Calculated properties

Crystal; Symmetry; System; Theory; Remark; Result; experiment
InGa₂N₃; P3m1, no. 156; -; PBEsol; -; mean atomic volume 13 Å³ per atom; -
PtRu2GaAl2; Cmmm; at 2.5 GPa; PBE+SOC; -; calculated band-gap energy 0.0 eV; -
cubic lanthanum aluminate; -; external pressure of 6 GPa; LDA; -; mean atomic volume 10 Å³ per atom; LaAlO3 (Pm-3m) at ambient pressure: volume 11.11 Å³/atom (diffraction)
Li₂Ca₂SbAs; Pmm2, no. 25; +1.2% [100] uniaxial strain; PBE; -; mean atomic volume 24 Å³ per atom; -
GeTiO4; Cmmm; -; GW (G₀W₀@LDA); -; calculated E_g^dir 2.915 eV; -
HfN; P63/mmc; +1% biaxial strain in the (0001) plane; PBEsol; -; "lattice parameter a 3.162 Å; lattice parameter c 5.376 Å; volumetric mass density 13.73 g/cm³; mean distance to the closest neighbouring atom 2.267 Å; shortest bond length from Hf to its first coordination sphere 2.267 Å; maximum first-shell bond length around hafnium 2.267 Å"; unstrained HfN (cubic, Fm-3m): density 13.94 g/cm³ (theoretical density)
HfSiC₂; P3m1, no. 156; [0001] axis strained by +2%, remaining dimensions unchanged; AM05; -; "directional harmonic mean hole mass ⟨1/m_h*⟩⁻¹ 0.715 mₑ; E_strained − E_unstrained 3.726 meV per atom; σ (uniaxial, tension positive) 4.718 GPa"; -
InGaAl₂N₄; P4̄2m, no. 111; -; MACE-MPA-0+D3(BJ) (machine-learned potential); -; formation enthalpy -0.9 eV per atom; -
Pt3Se4Te2; P3m1; -; optB88-vdW; -; mean atomic volume 23 Å³ per atom; -
S (sulfur); P3₁21, no. 152; -; LDA; -; "Voigt–Reuss–Hill shear modulus 11.81 GPa; modulus of elasticity (Hill average) 30.39 GPa; stiffness matrix element C11 21.49 GPa; stiffness matrix element C12 9.66 GPa; stiffness matrix element C13 23.24 GPa"; "S (Fddd): Young's modulus 19.4 GPa; S (amorphous, glassy): shear modulus 2.1 GPa (273 K)"
NbSnC₂; R3m, no. 160; -; PBEsol; -; "volumetric mass density 6.511 g/cm³; mean distance to the closest neighbouring atom 2.099 Å; lattice parameter a 3.450 Å; lattice parameter c 17.49 Å; Sn-site bond length averaged over the 4 nearest neighbours 2.184 Å"; -
Ge₂NCl; -; isolated sheet; PBE; -; "mean distance to the closest neighbouring atom 2.132 Å; thickness excluding van der Waals radii 6.476 Å; lattice parameter a 3.356 Å; unit cell dimension b 5.184 Å; Cl-site bond length averaged over the 2 nearest neighbours 2.498 Å"; -
MgCl₂ (magnesium chloride); P4₂/mnm, no. 136; -; r2SCAN; -; "volumetric mass density 2.429 g/cm³; mean distance to the closest neighbouring atom 2.482 Å; lattice parameter a 5.929 Å; lattice parameter c 3.703 Å; Mg-site bond length averaged over the 6 nearest neighbours 2.501 Å"; MgCl2 (hexagonal, R-3m): density 2320 kg/m³ (298 K)
InGa3Se3S; P3m1; -; PBE+D3(BJ); doubtful; average high-frequency dielectric constant 7.903; -
Pd₂Ni₆GeSi₃; Pm, no. 6; -; SevenNet-l3i5 (machine-learned potential); -; minimum optical phonon frequency ω_min at the Γ point (imaginary modes negative) 73.64 cm⁻¹; -
BiRuTi₂O₆; R3, no. 146; external pressure of 5 GPa; PBEsol; -; "lattice parameter a 5.422 Å; lattice parameter c 12.98 Å; volumetric mass density 7.567 g/cm³; mean distance to the closest neighbouring atom 2.001 Å; Ti-site bond length averaged over the 6 nearest neighbours 2.003 Å"; -
TiFeCoPt; P4mm; -; WC; -; "DOS within ~0.2 eV of E_F 0.916 states/eV per atom; mean magnitude of the group velocity on the Fermi surface 2.105 10⁵ m/s; spin polarization ratio near the Fermi energy -67.49 %; largest local magnetic moment (spin contribution) 2.157 μ_B"; -
InAlN₂; R3m, no. 160; -1.6% [0001] uniaxial strain; PBE+D3; -; calculated band-gap energy 0.6 eV; Al0.5In0.5N (alloy, wurtzite, P63mc): optical gap 2.56 eV (film, sputtered on sapphire, degenerate n-type 10^20-10^21 cm-3, Burstein-Moss shifted)
AlSb (aluminum antimonide); F4̄3m, no. 216; -; WC; -; calculated E_g^dir 1.433 eV; smallest direct gap 2.22 eV (zincblende, 298 K, electroreflectance)
RhHgPb4; I422; +1.5% uniaxial strain along [100], other dimensions held; PBEsol; -; DOS within ~0.2 eV of E_F 0.588 states/eV per atom; -
RuRhCo₂; P4/mmm, no. 123; -; PW91; -; net magnetization 0.5 μ_B/atom; -
CrAl₅; P6₃22, no. 182; (0001) in-plane biaxial strain of -0.75%; MACE-MPA-0 (machine-learned potential); -; mean atomic volume 15 Å³ per atom; -
Cs2LiGaH4F2; C2/m; +2% uniaxial strain along [001], other dimensions held; PBEsol; -; "E_strained − E_unstrained 1.122 meV per atom; σ (uniaxial, tension positive) 1.101 GPa"; -
corundum-type indium oxide; -; -; PBEsol; without LO-TO splitting; highest phonon wavenumber at q = 0 (without LO–TO splitting) 589 cm⁻¹; highest zone-centre phonon 590.3 cm⁻¹ (powder, room-temperature Raman scattering)